{"compound": "wurtzite-stannite Cu₂CdSiS₄", "system": "+1.5% uniaxial strain along [010], other dimensions held", "method": "SevenNet-0 (machine-learned potential)", "energy relative to the unstrained cell [meV/atom]": 1.315, "uniaxial stress, positive in tension [GPa]": 1.421}
{"compound": "La2AlSn", "space_group": "Amm2", "method": "PBEsol", "formation energy [eV/atom]": -0.61}
{"compound": "montroydite (HgO)", "system": "+2.25% shear strain between [100] and [001]", "method": "r²SCAN-L", "computed band gap [eV]": 1.43, "experiment": "unstrained HgO (Pnma): band gap = 1.9 eV (powder)"}
{"compound": "Al1 Sn1 Zn1 Zr1", "space_group": "Pmmm, #47", "method": "r2SCAN", "resistivity at 300 K [μΩ cm]": 21.7}
{"compound": "MnPt2Ga", "space_group": "Fm-3m", "method": "rSCAN", "magnetic moment [μB/atom]": 1.10}
{"compound": "Pb2 Se4 Sn1 Zn1", "space_group": "P2/m, #10", "method": "PET-OMAD-S (machine-learned potential)", "formation energy [eV/atom]": -0.44}
{"compound": "Ti6AlSb2", "space_group": "P-62m", "method": "SevenNet-l3i5 (machine-learned potential)", "remark": "doubtful: it relaxed to a cell whose proportions differ from the given one's by over 8%", "formation energy [eV/atom]": -0.39}
{"compound": "InGaAl2O6", "space_group": "R-3", "system": "+1% uniaxial strain along [0001]", "method": "PBEsol", "energy relative to the unstrained cell [meV/atom]": 0.828, "uniaxial stress, positive in tension [GPa]": 2.505}
{"compound": "β-cristobalite-type GeO₂", "space_group": "I4̄2d, #122", "system": "+3% biaxial strain in the (001) plane", "method": "DD-RSH-CAM", "computed smallest direct gap [eV]": 8.627, "experiment": "unstrained GeO2 (rutile, P42/mnm): band gap = 4.68 eV (10 K, optical absorption)"}
{"compound": "ordered Cd₀.₇₅Hg₀.₂₅S₀.₂₅Se₀.₇₅", "space_group": "Amm2, #38", "method": "LDA+SOC", "remark": "doubtful: it includes the strain energy of another functional's geometry", "formation energy [eV/atom]": -0.45}
{"compound": "Cl1 La1 S1", "space_group": "Pnma, #62", "method": "evGW0@r²SCAN", "computed smallest direct gap [eV]": 3.545}
{"compound": "Ag1 Al3 Y4", "space_group": "I4/mmm, #139", "method": "HSE06", "density of states within about 0.2 eV of the Fermi level [states/eV per atom]": 0.407, "shear modulus (Hill average) [GPa]": 34.73, "Young's modulus (Hill average) [GPa]": 88.86, "elastic constant C11 [GPa]": 127.8, "elastic constant C12 [GPa]": 12.35, "elastic constant C13 [GPa]": 60.59}